First-principles data

beta-erbium dihydride, +2% equibiaxial strain in (110) by PBEsol => density of states within about 0.2 eV of the Fermi level 1.949 states/eV per atom, mean Fermi velocity 0.699 10⁵ m/s, spin polarisation near the Fermi level -87.99 %, largest spin moment on one atom 2.509 μB, energy relative to the unstrained cell -15.82 meV/atom, mean in-plane stress, positive in tension 2.698 GPa [measured: unstrained ErH2 (Fm-3m): ordered moment 2.75 μB (powder, for Er, 166Er Mössbauer hyperfine field)]
cesium bismuth nitride (CsBiN) in No. 12, +2% equibiaxial strain in (010) by AM05 => density of states within about 0.2 eV of the Fermi level 0.627 states/eV per atom